Computed values

GeSi5 (I-4m2, #119), ε_biax = -2.25% in the (001) plane, all other strains zero / SevenNet-0 (machine-learned potential) (remark: without LO-TO splitting) / highest zone-center phonon: 414 cm-1
Cd4Zn2SeTe5 (Pmm2, #25) / PBEsol / transverse speed of sound in a polycrystal: 1.711 km/s / elastic Debye temperature: 181.9 K
NaScF4 (P-6) / r2SCAN / volume: 11 Å³/atom [measured: NaScF4 (P31): volume 12.50 Å³/atom (293 K, diffraction)]
MgBi (P-6m2), +2% biaxial strain in the (0001) plane, other dimensions held / LDA (remark: without LO-TO splitting) / highest zone-center phonon: 192 cm-1
Ge2N2O (Cmc21, #36), under biaxial strain of -1.2% in the (100) plane / MACE-MPA-0 (machine-learned potential) / volume: 14 Å³/atom [measured: unstrained Ge2N2O (Cmc21): volume 13.68 Å³/atom (diffraction)]
SrHfZn6Ge3 (P-6) / PET-OMat-S (machine-learned potential) / shear modulus (Hill average): 32.17 GPa / Young's modulus (Hill average): 83.63 GPa / elastic constant C11: 110.4 GPa / elastic constant C12: 53.76 GPa / elastic constant C13: 45.62 GPa / elastic constant C33: 115.4 GPa
germanium monosulfide, two-dimensional (2D) nanosheet, uniaxially strained in-plane by -1.2%, normal to a shortest lattice vector / PBE / ionization potential: 4.5 eV
Al2InSb3 (P3m1, #156) / PBEsol (remark: without LO-TO splitting) / highest zone-center phonon: 317 cm-1
NiCo2Ge2Si (P3m1, #156) / MACE-MPA-0 (machine-learned potential) (remark: doubtful: it relaxed to a cell whose proportions differ from the given one's by over 8%; without LO-TO splitting) / highest zone-center phonon: 326 cm-1
SiGe2C (P-4m2, #115) / PBE (remark: without LO-TO splitting) / highest zone-center phonon: 553 cm-1
t-zirconium dioxide / PBEsol (remark: without LO-TO splitting) / highest zone-center phonon: 642 cm-1 [measured: highest zone-centre phonon 648 cm⁻¹ (tetragonal, powder, Raman spectroscopy)]
ZrHfN2 (P3m1, #156) / PBE / volume: 12 Å³/atom